Computed values

RbTl2NbO4 [Imm2] by hybrid DFT (HSE06) -> computed smallest direct gap 3.86 eV, computed band gap including spin-orbit coupling 3.75 eV
K2P2S6 [Immm] by hybrid DFT (HSE06) -> computed smallest direct gap 2.65 eV
ordered Mg0.5Cd0.5Te0.5Se0.5 [R3m] by hybrid DFT (HSE06) -> computed smallest direct gap 1.80 eV
Ag2MgGeTe4 [I-42m] by hybrid DFT (HSE06) -> computed smallest direct gap 0.78 eV
Bi4SnTe7 [P-3m1] by hybrid DFT (HSE06) -> computed smallest direct gap 0.81 eV
SrCoRuO5 [P21/c] by hybrid DFT (HSE06) -> computed smallest direct gap 1.80 eV
CuHg2AlTe4 [I-42m] by hybrid DFT (HSE06) -> computed smallest direct gap 0.96 eV, computed band gap including spin-orbit coupling 0.70 eV, mass density 6.65 g/cm^3, formation energy with respect to competing phases 10 meV atom⁻¹
Ga4C3 [R-3m] by DFT (r2SCAN) -> computed smallest direct gap 1.47 eV
GeSb2S4 [R3m] by hybrid DFT (HSE06) -> computed smallest direct gap 0.39 eV
MgHgO2 [R-3m] by hybrid DFT (HSE06) -> computed smallest direct gap 3.76 eV, mass density 7.95 g/cm^3, formation energy with respect to competing phases 16 meV atom⁻¹
CeSCl [Pbca] by HSE06+D3 -> computed smallest direct gap 3.00 eV, mass density 4.41 g/cm^3, formation energy with respect to competing phases 30 meV atom⁻¹ [experimental value: density 4.33 g/cm³ (orthorhombic, α-CeSI type, X-ray density, X-ray powder diffraction)]
LiLaSe2 [R-3m] by hybrid DFT (HSE06) -> computed smallest direct gap 3.26 eV
Sr2F5 [R3m] by hybrid DFT (HSE06) -> computed smallest direct gap 2.56 eV
Ge2Sb2Se5 [P-3m1] by hybrid DFT (HSE06) -> computed smallest direct gap 0.36 eV
Ca3MoO6 [R-3] by DFT (r2SCAN) -> computed smallest direct gap 2.99 eV
SnSb2Te4 [R-3m] by hybrid DFT (HSE06) -> computed smallest direct gap 0.29 eV
CuNi3O6 [P-1] by r2SCANh -> computed smallest direct gap 0.42 eV, mass density 5.46 g/cm^3, formation energy with respect to competing phases 92 meV atom⁻¹
Na2PdC2 [P-3m1] by hybrid DFT (HSE06) -> computed smallest direct gap 1.73 eV [experimental value: smallest direct gap 2.09 eV (powder, diffuse reflectance)]
YZrO3 [C2] by hybrid DFT (HSE06) -> computed smallest direct gap 1.24 eV
ZnInAsTe [R3m] by hybrid DFT (HSE06) -> computed smallest direct gap 0.91 eV, mass density 5.52 g/cm^3, formation energy with respect to competing phases 14 meV atom⁻¹
CuMg2InSe4 [Cm] by hybrid DFT (HSE06) -> computed smallest direct gap 1.04 eV
Ga2Te5 [I4/m] by hybrid DFT (HSE06) -> computed smallest direct gap 1.55 eV [experimental value: Ga2Te5 (I4/m): smallest direct gap 1.36 eV (film, optical absorption corrected for scattering)]
MgZn4Te5 [I-4m2] by hybrid DFT (HSE06) -> computed smallest direct gap 2.42 eV
caesium nitrate [Pmmn] by hybrid DFT (HSE06) -> computed smallest direct gap 5.21 eV